{"compound": "CsNbO3", "space_group": "R3m", "method": "DFT-LDA", "mean atomic volume [Å³/atom]": 14, "observed": "CsNbO3 (P21/c): volume = 18.67 Å³/atom (diffraction)"}